omega-phase Nb by EAM (force field) -> volume per atom 18.5 A^3/atom [experiment: Nb (Im-3m): volume 18.07 Å³/atom (diffraction)]
Hg3Zn2Te5 (space group Imm2) by r²SCAN -> formation enthalpy -0.34 eV per atom
AgGa3As2Se2 (space group P-4m2, #115), +1.2% biaxial strain parallel to (110) by PET-MAD-S 1.6+D3(BJ) (machine-learned potential) -> volume per atom 23.7 A^3/atom
TaNb2 (space group Fd-3m, #227) by HSE -> volume per atom 18.4 A^3/atom
NaZr2BiTe2 (space group R-3m, #166), P = 3 GPa by rMS-RPBEl -> calculated E_gap 0.00 eV
NaIn2I3 (space group Immm, #71) by DFT-LDA -> wavenumber of the lowest-lying optical phonon at the Brillouin zone centre (negative if imaginary) 16.47 cm-1, mean clamped-ion dielectric constant 7.132, polarization-averaged long-wavelength refractive index 2.671
InAu2AsTe4 (space group P1, #1) by r²SCAN -> bulk elastic modulus 18 GPa
CGe2Pb5 (space group I-42m, #121) by PET-MAD-S 1.6 (machine-learned potential) -> volume per atom 30.2 A^3/atom
WRh4 (space group I4/mmm) by LDA (VWN) -> electronic DOS in a window of about ±0.2 eV centered on the Fermi energy 1.054 states/eV per atom
TiMoSi4 (space group P4/mmm) by r²SCAN -> mass per unit volume 5.189 g/cm^3, average distance from each atom to its closest neighbor 2.616 angstrom, lattice parameter along the a axis 3.187 angstrom, c 8.073 angstrom, average Ti-site bond length (10 nearest neighbors) 2.668 angstrom
AgZn2BO4 (space group I-42m, #121) by GGA-PBEsol -> volume per atom 10.3 A^3/atom
Ti4MoCu3 (space group P4mm, #99) by revTPSS -> formation enthalpy 0.02 eV per atom
CaNiMnGe2 (space group I-4m2, #119) by PET-OMat-S (machine-learned potential) -> formation enthalpy -0.45 eV per atom
WV2C2Si (space group P6_3/mmc, #194) by SCAN+rVV10 -> volume per atom 10.9 A^3/atom
Pb2GeSi5 (space group P3m1, #156) by PET-OMat-S (machine-learned potential) -> elastic stiffness coefficient c44 28.05 GPa, VRH Poisson's ratio 0.263, longitudinal wave speed c_L in a polycrystal 4.362 km/s, polycrystalline transverse sound velocity 2.474 km/s, θ_D^el 277.7 K
Rb5InC2O6F2 (space group Pm, #6) by r²SCAN (remark: doubtful) -> directionally averaged hole effective mass (harmonic mean) 2.020 m0
Ga5Sc3N8 (space group P3m1, #156) by PET-OMAD-S (machine-learned potential) -> wavenumber of the lowest-lying optical phonon at the Brillouin zone centre (negative if imaginary) 41.60 cm-1
Sc2ZnGeN4 (space group I-4, #82) by HSE -> calculated E_gap 3.98 eV
Rb2YScSe4 (space group P2/m, #10), -1.2% uniaxial strain parallel to [001] by r²SCAN -> strain energy 0.864 meV/atom, uniaxial stress (+ tensile, − compressive) -0.794 GPa
tau-MnAl, -0.8% biaxial strain parallel to (110) by HSE (remark: doubtful) -> volume per atom 15.0 A^3/atom
Ba3CoN2O (space group P4/mmm, #123) by r²SCAN -> magnetization M 0.42 μB per atom
BaMg5P4 (space group P-3m1, #164) by optB88-vdW -> elastic stiffness coefficient c13 30.69 GPa, elastic stiffness coefficient c33 105.5 GPa, elastic stiffness coefficient c44 37.16 GPa, VRH Poisson's ratio 0.261, longitudinal wave speed c_L in a polycrystal 6.048 km/s, polycrystalline transverse sound velocity 3.438 km/s
GeSi11 (space group Pmm2) by GGA-PBEsol -> directionally averaged hole effective mass (harmonic mean) 0.210 m0, G_VRH 61.00 GPa, modulus of elasticity (Hill average) 149.8 GPa, VRH Poisson's ratio 0.228, empirical-model Hv 9.211 GPa
GeSi5 (space group Imm2), on the lattice of SnSi5 by HSE -> calculated minimum direct band gap 1.802 eV